{"formula": "Mn4Nb2O9 (manganese niobium oxide)", "sg": "P-3c1, trigonal", "xc": "DFT (r2SCAN)", "length of lattice vector a [angstrom]": 5.286, "unit-cell edge length c [angstrom]": 14.292, "measured": "a = 5.335, c = 14.32 Å (Nb2Mn4O9 type)"}
{"formula": "thio-LISICON Li4GeS4", "xc": "HSEsol", "calculated Eg [eV]": 3.56, "measured": "band gap = 4.13 eV (orthorhombic)"}
{"formula": "MnSiO3", "sg": "P21/c", "xc": "vdW-DF-cx", "second-order elastic constant C33 [GPa]": 232, "second-order elastic constant C44 [GPa]": 53.0, "second-order elastic constant C66 [GPa]": 41.3}
{"formula": "Mo2C (dimolybdenum carbide)", "sg": "Pbcn, orthorhombic", "xc": "vdW-DF2", "mean atomic volume [A^3/atom]": 13.3}
{"formula": "zircon-type gadolinium vanadate", "xc": "revPBE+D3", "μ_spin(Gd) [Bohr magnetons]": 6.82}
{"formula": "chalcopyrite CuInSe2", "sg": "I-42d", "xc": "revPBE", "isotropic shear modulus [GPa]": 21.1, "polycrystalline Young's modulus E [GPa]": 55.2, "isotropic Poisson ratio ν": 0.308, "second-order elastic constant C11 [GPa]": 64.7, "second-order elastic constant C12 [GPa]": 39.4, "second-order elastic constant C13 [GPa]": 39.5, "measured": "shear modulus = 21.81 GPa (polycrystal, 295 K, from pulse-echo speeds of sound), Young's modulus = 68.8 GPa (chalcopyrite, ultrasound), Poisson's ratio = 0.35 (polycrystal, 295 K, from pulse-echo speeds of sound)"}
{"formula": "1T-zirconium disulfide", "xc": "DFT-PBE", "remark": "of the electrons alone, at long wavelengths", "refractive index n": 2.75, "linear birefringence": 1.25, "measured": "refractive index = 3.14 (in the basal plane)"}
{"formula": "Bi4Ge3O12 (bismuth germanate)", "sg": "I-43d, cubic", "xc": "PBE+D3", "mean atomic volume [A^3/atom]": 15.5, "measured": "volume = 15.34 Å³/atom (diffraction)"}